* ordered WTe0.25S1.75, nanosheet: GGA-PBE enthalpy of formation -0.57 eV atom⁻¹
* orthorhombic RuMn2Ge in #40: GGA-PBEsol (remark: doubtful) enthalpy of formation -0.15 eV atom⁻¹
* tetragonal VHfSi in #129: DFT-LDA (remark: doubtful: it includes the strain energy of another functional's geometry) enthalpy of formation -0.76 eV atom⁻¹
* monoclinic Ga6In6P9SbAs2 in #6: PET-OMat-S (machine-learned potential) enthalpy of formation -0.27 eV atom⁻¹
* monoclinic ordered Mg0.5Zn0.5GeO3 in #15: r2SCAN meta-GGA (remark: doubtful: it includes the strain energy of another functional's geometry) enthalpy of formation -2.06 eV atom⁻¹
* trigonal Zr2Hf2CN3 in #164: DFT-LDA (remark: doubtful: it includes the strain energy of another functional's geometry) enthalpy of formation -2.00 eV atom⁻¹
* tetragonal gallium monotelluride in #140: DFT-LDA (remark: doubtful: it includes the strain energy of another functional's geometry) enthalpy of formation -0.16 eV atom⁻¹; vs experiment: GaTe (C2/m): formation enthalpy -78.8 kJ/mol, or -0.40835 eV/atom (298 K, calorimetry)
* orthorhombic ScZr3B2C4 in #38: PET-OMAD-S (machine-learned potential) enthalpy of formation -0.71 eV atom⁻¹
* rhombohedral NiCo2V in #166: DFT-LDA (remark: doubtful: it includes the strain energy of another functional's geometry) enthalpy of formation -0.26 eV atom⁻¹
* orthorhombic ordered GaP0.4As0.6 in #44: r2SCAN meta-GGA enthalpy of formation -0.48 eV atom⁻¹
* MgVF5 in C2/c: GGA-PBEsol enthalpy of formation -3.06 eV atom⁻¹
* FeCoMn2 in F-43m: r2SCAN+rVV10 (remark: doubtful) enthalpy of formation 0.03 eV atom⁻¹
* Ta2TiGe2Si4 in C222: PET-MAD-S 1.6 (machine-learned potential) enthalpy of formation -0.41 eV atom⁻¹
* trigonal ordered In0.5Ga0.5Sb in #156: LAK (remark: doubtful: it includes the strain energy of another functional's geometry) enthalpy of formation -0.27 eV atom⁻¹
* trigonal Sn4CuPd3 in #164: optB88-vdW (remark: doubtful: it includes the strain energy of another functional's geometry) enthalpy of formation -0.30 eV atom⁻¹
* trigonal ordered LiIn0.5Ga0.5O2 in #164: GGA-PBE enthalpy of formation -1.66 eV atom⁻¹
* hexagonal ordered Al0.75Ga0.25N in #186: PBE+D3(BJ) (remark: doubtful: it includes the strain energy of another functional's geometry) enthalpy of formation -1.39 eV atom⁻¹
* Cs2SnBr2I4 in Imm2: GGA-PBE enthalpy of formation -1.15 eV atom⁻¹
* tetragonal Ti2PbSrO6 in #99: GGA-PBE enthalpy of formation -2.74 eV atom⁻¹
* HfO2 in Pca21: GGA-PBEsol enthalpy of formation -3.65 eV atom⁻¹; vs experiment: HfO2 (phase not stated): formation enthalpy -1114 kJ/mol (298 K)
* trigonal ordered Hf0.75Zr0.25SSe in #156, nanosheet, 1 ML: PBE+D3(BJ) enthalpy of formation -1.41 eV atom⁻¹
* hexagonal gallium monosulfide in #186, nanosheet, 1 ML: SevenNet-l3i5+D3(BJ) (machine-learned potential) enthalpy of formation -0.68 eV atom⁻¹
* B2 ScAg in Pm-3m: DFT-LDA (remark: doubtful: it includes the strain energy of another functional's geometry) enthalpy of formation -0.28 eV atom⁻¹; vs experiment: formation enthalpy -52.5 kJ/mol, or -0.272 eV/atom
* monoclinic Sn3ZrS8 in #10, nanosheet, 1 ML: r2SCAN+D3(BJ) enthalpy of formation -0.80 eV atom⁻¹
* tetragonal Cu4Ag2NiCo in #129: r2SCAN meta-GGA (remark: doubtful: it includes the strain energy of another functional's geometry) enthalpy of formation 0.21 eV atom⁻¹
* FeCoPt6Ni4 in I4/mmm: MACE-MPA-0 (machine-learned potential) enthalpy of formation -0.13 eV atom⁻¹
* tetragonal In2La6CO in #123: GGA-PBE enthalpy of formation -0.90 eV atom⁻¹
* zinc-blende BiTl: GGA-PBEsol enthalpy of formation 0.23 eV atom⁻¹
* orthorhombic zinc germanium dinitride: GGA-PBE (remark: doubtful: it includes the strain energy of another functional's geometry) enthalpy of formation -0.29 eV atom⁻¹
* In2GaSe3, sheet: GGA-PBE enthalpy of formation -0.54 eV atom⁻¹
* monoclinic Sn2Ni3Sb2 in #12: vdW-DF-cx (remark: doubtful: it includes the strain energy of another functional's geometry) enthalpy of formation -0.13 eV atom⁻¹
* Pt2GeSi in Pmn21: GGA-PBEsol (remark: doubtful: it includes the strain energy of another functional's geometry) enthalpy of formation -0.61 eV atom⁻¹